crystal, symmetry, functional, mean atomic volume [Å^3/atom], experiment
ordered Hf0.75Ti0.25Zn2, "P3m1, No. 156", r2SCAN meta-GGA, 15.8, -
LiAuNpTe3, "Cmcm, No. 63", r2SCAN+rVV10, 28.9, -
Zn3MnO4, "Pmn21, No. 31", r2SCAN+U, 12.2, -
Li3Zr4F19, "P-1, No. 2", r2SCAN meta-GGA, 13.2, "volume 13.19 Å³/atom (294 K, diffraction)"
Y2Pd4InSn3, "P-4m2, No. 115", r2SCAN meta-GGA, 21.5, -
AuAsSe, Cm, r2SCAN+rVV10, 22.4, -
SrAu3Ga3, Pmmn, r2SCAN meta-GGA, 20.1, -
Pd6AuTe, "Fm-3m, No. 225", r2SCAN meta-GGA, 16.0, -
Ti5TaPt2, "P-4m2, No. 115", r2SCAN meta-GGA, 16.1, -
C17H13CuN3O6, "C2, No. 5", r2SCAN+rVV10, 9.4, -
Cu3As, I-43d, r2SCAN meta-GGA, 13.7, volume 13.91 Å³/atom (diffraction)
KSbS3, "P21, No. 4", r2SCAN+rVV10, 28.1, -
Mg2AlTaN4, "Pmn21, No. 31", r2SCAN meta-GGA, 12.3, -
C36H44, "P-1, No. 2", r2SCAN+rVV10, 8.0, "volume 8.29 Å³/atom (100 K, diffraction)"
AcMn3Ga4O12, Im-3, r2SCAN+U, 10.4, -
Sc2Pd3Au3, "R32, No. 155", r2SCAN meta-GGA, 17.3, -
BaBiF6, "R-3m, No. 166", r2SCAN meta-GGA, 16.4, -
HfNbCr4, "F-43m, No. 216", r2SCAN meta-GGA, 14.2, -
ErAl3, "R-3m, No. 166", r2SCAN meta-GGA, 18.7, -
CaPd2Ag, "P4/mmm, No. 123", r2SCAN meta-GGA, 17.7, -
C14H15FN4O4, "P-1, No. 2", r2SCAN+rVV10, 8.8, -
LaNpCl6, "P-6, No. 174", r2SCAN+U, 26.5, -
Cu2AsS4, "I-42m, No. 121", r2SCAN meta-GGA, 20.0, -
Ac2MnFeO6, "Cmmm, No. 65", r2SCAN+U, 12.6, -
NaPmPt4, "F-43m, No. 216", r2SCAN meta-GGA, 18.4, -
Sr2YPdO6, "Fm-3m, No. 225", r2SCAN meta-GGA, 13.8, -
RbPuI6, "C2/m, No. 12", r2SCAN+rVV10, 44.8, -
Ca2CuRuO6, "C2, No. 5", r2SCAN meta-GGA, 11.2, -
TlCaZrF7, Cmcm, r2SCAN meta-GGA, 16.4, -
Ti4GeC2As, "P-6m2, No. 187", r2SCAN meta-GGA, 13.3, -
C5H7ClN2NiO4, Pna21, r2SCAN+rVV10, 10.5, "volume 11.03 Å³/atom (293 K, diffraction)"
BaAg3, R-3m, r2SCAN meta-GGA, 27.4, -